SnSi$_7$ (space group P$\bar{4}$3m) was studied in HSE (remark: doubtful: it includes the strain energy of another functional's geometry), where its alloy formation energy referenced to the Fd$\bar{3}$m phases of silicon and tin equals 80.37 meV/atom.

A15 Ta$_3$Pt was studied in MACE-MPA-0 (machine-learned potential) (remark: without LO-TO splitting), where its ω$_{max}$(Γ) equals 146 cm⁻¹.

Within GGA-PBEsol, Ba$_2$MgS$_2$Cl$_2$ (space group I4/mmm) (remark: doubtful: two programs disagree under PBEsol) is found to have a refractive index difference n$_e$ − n$_o$ of -0.064.

Within HSE, VGe$_2$ (vanadium digermanide) (space group P6$_2$22) (on the lattice of TiGe2) is found to have an average DOS within approximately ±0.2 eV of the Fermi level of 0.167 states/eV per atom.

Within AM05, MgLaCuGa2 (space group I-4m2) is found to have a ΔE$_f$ of -0.40 eV per atom.

PtAl$_4$ (space group I4/mmm) (on the lattice of CoAl4) was studied in GGA-PBEsol, where its average nearest-neighbor distance ⟨d$_{NN}$⟩ equals 2.673 Å and its Pt-site bond length averaged over the 12 nearest neighbours equals 2.668 Å.

NaMoIn2F6 (space group Fm-3m) was studied in GGA-PBEsol (remark: without LO-TO splitting), where its ω$_{max}$(Γ) equals 527 cm⁻¹.

HfPdAl$_2$ (space group P4/mmm) (on the lattice of HfPdGa2) was studied in SevenNet-0 (machine-learned potential), where its lowest q = 0 optical phonon frequency ν$_{opt}$ (minus sign if imaginary) equals 77.94 cm⁻¹.

Within DFT-LDA, hcp lithium (space group P6$_3$/mmc) is found to have an average DOS within approximately ±0.2 eV of the Fermi level of 0.489 states/eV per atom and a mean magnitude of the group velocity on the Fermi surface of 7.469 10⁵ m/s.

Within r2SCAN+D3(BJ), K$_2$BaTa$_2$O$_7$ (space group I4/mmm) (remark: without LO-TO splitting) is found to have an ω$_{max}$(Γ) of 824 cm⁻¹.

Within HSE, ScZrZn$_4$Ga$_2$ (space group P$\bar{6}$m2) is found to have an average DOS within approximately ±0.2 eV of the Fermi level of 0.372 states/eV per atom.

Within rVV10+U, NiO2F (space group C2221) is found to have an average DOS within approximately ±0.2 eV of the Fermi level of 0.528 states/eV per atom.

Within PET-OMAD-S (machine-learned potential), HfIr$_3$ (space group Pm$\bar{3}$m) (remark: without LO-TO splitting) is found to have an ω$_{max}$(Γ) of 177 cm⁻¹.

Within DFT-LDA, GaAl3N4 (space group C2/m) (-1.5% biaxial strain in the (001) plane, other dimensions held) is found to have a calculated electronic band gap of 3.17 eV. Measurements on Al0.75Ga0.25N (alloy, wurtzite, P63mc) find a band gap of 5.25 eV (film, 300 K, deep-UV photoluminescence).

Within r²SCAN, CuSc$_2$O (space group R3m) (remark: without LO-TO splitting) is found to have an ω$_{max}$(Γ) of 361 cm⁻¹.

Within r2SCAN+rVV10, Sn$_2$Se$_3$Te (space group P$\bar{6}$m2) is found to have a volume per atom of 26.1 Å³ per atom.

Cs2MgH4 (space group I4/mmm) (+2.4% biaxial strain in the (100) plane, other dimensions held) was studied in r²SCAN, where its lowest q = 0 optical phonon frequency ν$_{opt}$ (minus sign if imaginary) equals 58.60 cm⁻¹, its relative permittivity ε$_r$ (electronic contribution, averaged over directions) equals 3.284 and its directionally averaged long-wavelength refractive index equals 1.812.

Within GGA-PBEsol, AlLa$_3$Y$_2$ (space group P4/mmm) is found to have an incompressibility of 38 GPa.

Within DFT-LDA, BeCa2O3 (space group Imm2) (remark: doubtful: it includes the strain energy of another functional's geometry) is found to have a ΔE$_f$ of -3.01 eV per atom.

FrLaS2 (space group P63/mmc) was studied in PET-MAD-S 1.6+D3(BJ) (machine-learned potential), where its lowest q = 0 optical phonon frequency ν$_{opt}$ (minus sign if imaginary) equals 30.84 cm⁻¹.

Within r2SCAN+SOC, Ga$_7$NAs$_6$ (space group I$\bar{4}$m2) (remark: doubtful: it includes the strain energy of another functional's geometry) is found to have a ΔE$_f$ of -0.35 eV per atom.

HgCuSTe (space group R3m) was studied in GGA-PBEsol, where its average DOS within approximately ±0.2 eV of the Fermi level equals 0.578 states/eV per atom.

HfMoSn (space group I4mm) was studied in optB88-vdW, where its volume per atom equals 19.8 Å³ per atom.

Within HSE, MgLaNi$_2$Bi$_2$ (space group P$\bar{3}$m1) is found to have a ΔE$_f$ of -0.52 eV per atom.